DFT results

| Compound | Space group | System | experiment | Functional | Remark | Electron work function [eV] |
|---|---|---|---|---|---|---|
| MgZr2Pt | - | thin film exposing the (110) face, ≈12 Å thick, Mg → Cd substitution at the outermost Mg sites | - | hybrid DFT (HSE06) | - | 3.98 |
| (0001)-oriented V2Mo2Al3 surface | No. 166 | slab thickness = 18.4 Å | - | PBEsol+SOC | - | 4.39 |
| Ru3Ga2Al | - | thin film exposing the (010) face, film thickness ~13 Å, {110}-oriented with respect to the parent cubic axes | - | WC | - | 4.61 |
| (11-20)-oriented Ru3Pt2Ni surface | No. 156 | slab thickness = 4.1 Å | - | DFT (r2SCAN) | doubtful | 4.83 |
| (1 1 0)-oriented HfTa3Si2 surface | No. 42 | slab thickness = 8.8 Å | - | TASK | - | 3.47 |
| Ta4N5 | - | thin film exposing the (100) face, thickness ≈ 14 Å | - | hybrid DFT (HSE06) | - | 2.91 |
| Sc4Pd2Ag | - | thin film exposing the (0001) face, roughly 15 angstroms thick, using the ordered phase's crystallographic axes, outermost scandium atoms replaced by lutetium | - | DFT-PBEsol | - | 2.65 |
| (11-20)-oriented Sc2SbS surface | No. 160 | slab thickness = 3.7 Å | - | r2SCAN+SOC | - | 3.98 |
| (0 1 0)-oriented CrPd2Au6 surface | No. 12 | slab thickness = 6.0 Å | - | DFT (r2SCAN) | not the ground state | 4.99 |
| (0 0 1)-oriented Y2C surface | No. 227 | slab thickness = 12.8 Å | Y2C (R-3m): work function 2.9 eV (polycrystal, photoelectron spectroscopy) | DFT (r2SCAN) | - | 2.83 |
| (1 1 0)-oriented TaNb2Mn3 surface | No. 123 | slab thickness = 8.6 Å | - | DFT (r2SCAN) | - | 4.64 |
| (10-10)-oriented MgYAl surface | No. 189 | slab thickness = 6.3 Å | - | DFT (LDA) | - | 3.19 |
| ScSbSe | P4/nmm | (110) surface, 8.0 Å film | - | HISS | doubtful | 3.83 |
| (1 0 0)-oriented TaSiP surface | No. 129 | slab thickness = 8.5 Å | - | r2SCAN+SOC | - | 4.72 |
| (1 1 0)-oriented Nb2RuTe4 surface | No. 12 | slab thickness = 7.1 Å | - | r2SCAN+SOC | - | 4.78 |
| (10-10)-oriented Zr2Fe3Si surface | No. 194 | slab thickness = 4.3 Å | - | DFT-PBEsol | - | 3.70 |
| (0 0 1)-oriented CuTeSe surface | No. 198 | slab thickness = 9.4 Å | - | DFT (r2SCAN) | - | 5.17 |
| CaAu3Sn3 | P21/m | (010) surface, 7.0 Å film | - | hybrid DFT (HSE06) | - | 4.12 |
| (1 0 0)-oriented TiAu4 surface | No. 87 | slab thickness = 6.5 Å | - | r2SCAN+SOC | - | 5.07 |
| YInSe3 | No. 156 | nanosheet, 3 ML | - | r2SCAN+D3(BJ) | doubtful | 7.15 |
| Hf4Ru3Ir | - | thin film exposing the (100) face, film thickness ~11 Å, {110}-oriented with respect to the parent cubic axes | - | DFT (r2SCAN) | - | 4.44 |
| (0 1 0)-oriented In5Se surface | No. 8 | slab thickness = 5.8 Å | - | DFT (LDA) | - | 4.10 |
| (0 0 1)-oriented Mg5Pt6In surface | No. 71 | slab thickness = 18.8 Å | - | r2SCAN+rVV10 | - | 4.32 |
| CaAuSb | - | (10-10) film, about 8 Å thick, with In for the outermost Au | - | DFT (r2SCAN) | - | 4.60 |
| MoAl4 | I4/m | (100) surface, 9.8 Å film | - | r2SCAN+SOC | - | 4.65 |
| (1 0 0)-oriented VPd surface | No. 129 | slab thickness = 4.6 Å | - | hybrid DFT (HSE06) | doubtful | 4.08 |
| (0 0 1)-oriented Ti2Rh3 surface | No. 139 | slab thickness = 7.5 Å | - | DFT (LDA) | - | 4.77 |
| (1 0 1)-oriented ZrTiAg surface | No. 129 | slab thickness = 9.7 Å | - | hybrid DFT (HSE06) | - | 3.66 |
| (1 1 0)-oriented TiRh4Al5 surface | No. 123 | slab thickness = 8.3 Å | - | r2SCAN+SOC | - | 4.69 |
| (11-20)-oriented LaAg2Zn surface | No. 166 | slab thickness = 6.9 Å | - | rev-vdW-DF2 | - | 3.72 |
| (0 1 0)-oriented Mg2PdAu6 surface | No. 12 | slab thickness = 7.9 Å | - | hybrid DFT (HSE06) | - | 4.36 |
| Ag3O4 | - | thin film exposing the (010) face, thickness ≈ 9 Å | - | DFT (r2SCAN) | - | 6.22 |